Computed values

HSE06 predicts that CaY2Au3 (P4/mmm) has a theoretical E_gap of 0.00 eV. SG4 predicts that indium bismuth selenide (InBi2Se4) (Pbam) has a theoretical E_gap of 0.00 eV. RS-DDH gives K2TeCl4I2 (I4/mmm) a theoretical E_gap of 3.18 eV. r²SCAN gives Hf4SiP (P4/mcc) a theoretical E_gap of 0.00 eV. r2SCAN+SOC predicts that the (110) surface of MoPt2Ag (P4/mmm) (3.9 Å film) has a theoretical E_gap of 0.00 eV. HSE06 predicts that the (0001) face of Ta-Co-Ni compound TaCo2Ni (R-3m) (12.3 Å thick film) has a theoretical E_gap of 0.00 eV. r²SCAN predicts that the (1 1 0) face of Pd-Au compound PdAu8 (I4/mmm) (6.1 Å thick film) has a theoretical E_gap of 0.00 eV. vdW-DF-C09 gives MoPd2 (Immm) a theoretical E_gap of 0.00 eV. HSE06 predicts that the (010) surface of VMo (Pmmn) (13.0 Å film) has a theoretical E_gap of 0.00 eV. BEEF-vdW predicts that the (1 1 0) face of half-Heusler ScPtSn (11.2 Å thick film) has a theoretical E_gap of 0.00 eV. rSCAN gives YLuSc2Ta4O16 (C2) a theoretical E_gap of 4.29 eV. BEEF-vdW predicts that a (010) film of PbO2 (about 15 Å thick) has a theoretical E_gap of 0.18 eV. r²SCAN gives the (0 1 0) face of Ni3AsS (Pmc2_1) (12.9 Å thick film) a theoretical E_gap of 0.00 eV. r2SCAN+rVV10 predicts that the (100) surface of ZrPt7Si2 (I4/mmm) (4.0 Å film) has a theoretical E_gap of 0.00 eV. When bulk GaTaO4 (P2/c) is measured, the band gap is 4.61 eV (powder, diffuse reflectance). HISS+SOC gives the (0 1 0) face of wolframite-type gallium tantalate (16.7 Å thick film) a theoretical E_gap of 5.84 eV. HSE06 predicts that scheelite lutetium niobate has a theoretical E_gap of 5.49 eV.